Simulation summary

We ran PBEsol on K1 O5 V2 (space group Pmmn) and found that its lowest optical phonon at the zone centre (negative if imaginary) is 76.39 cm⁻¹.
We ran PBE on Na1 Nb1 S2 (space group P6₃/mmc) (-1.5% isotropic strain within the (101̄0) plane) and found that its lowest optical phonon at the zone centre (negative if imaginary) is 55.92 cm⁻¹.
We ran PBE+D3(BJ) on In1 K2 Tl1 (space group F4̄3m) and found that its lowest optical phonon at the zone centre (negative if imaginary) is 72.34 cm⁻¹.
When magnesium titanium trioxide (space group P4mm) is calculated with MACE-MPA-0 (machine-learned potential), the lowest optical phonon at the zone centre (negative if imaginary) is 114.0 cm⁻¹.
We ran PBEsol on Sc2GaAlO6 (space group P-6m2) and found that its lowest optical phonon at the zone centre (negative if imaginary) is 125.0 cm⁻¹, its mean electronic relative permittivity is 4.303, its long-wavelength refractive index (mean over directions) is 2.074 and its birefringence (extraordinary less ordinary index) is -0.062.
When rutile germanium(IV) oxide (+1% isotropic strain within the (100) plane) is calculated with PBE, the lowest optical phonon at the zone centre (negative if imaginary) is 161.3 cm⁻¹.
We ran SevenNet-l3i5 (machine-learned potential) on Co2 Ir1 (space group P3̄m1) and found that its lowest optical phonon at the zone centre (negative if imaginary) is 67.06 cm⁻¹.
When Ca2 O9 Sr1 Zr3 (space group P4/mmm) is calculated with PBE, the lowest optical phonon at the zone centre (negative if imaginary) is -160.6 cm⁻¹.
We ran GFN1-xTB (tight binding) on a 2D sheet of Mo1 S1 Se1 (ε_biax = +1% in plane) and found that its lowest optical phonon at the zone centre (negative if imaginary) is 172.2 cm⁻¹.
We ran LDA on Cd4Hg2STe5 (space group P3m1) and found that its lowest optical phonon at the zone centre (negative if imaginary) is 15.32 cm⁻¹.
When ordered PdSi₀.₂₅Ge₀.₇₅ (space group Pm) is calculated with MACE-MPA-0 (machine-learned potential), the lowest optical phonon at the zone centre (negative if imaginary) is 81.28 cm⁻¹.
When KMgSb (space group P4/nmm) (-2% biaxial strain in the (001) plane) is calculated with PET-OMat-S (machine-learned potential), the lowest optical phonon at the zone centre (negative if imaginary) is 73.69 cm⁻¹.
We ran GFN1-xTB (tight binding) on Al8P7As (space group Cm) and found that its lowest optical phonon at the zone centre (negative if imaginary) is 79.79 cm⁻¹.
We ran rev-vdW-DF2 on Hg4 Ni1 (space group Im3̄m) (under 6 GPa) and found that its lowest optical phonon at the zone centre (negative if imaginary) is 20.22 cm⁻¹.
We ran PBE on scheelite-type NaO₄I (-3% isotropic strain within the (001) plane) and found that its lowest optical phonon at the zone centre (negative if imaginary) is 77.14 cm⁻¹, its mean electronic relative permittivity is 3.186 and its long-wavelength refractive index (mean over directions) is 1.785. Experiment gives unstrained NaO4I (I41/a) a refractive index of 1.743 (powder, at 589 nm, along c, grain immersion in white light).
We ran MACE-MPA-0 (machine-learned potential) on YScAlN3 (space group P3m1) (+1% biaxial strain in the (0001) plane) and found that its lowest optical phonon at the zone centre (negative if imaginary) is 128.5 cm⁻¹.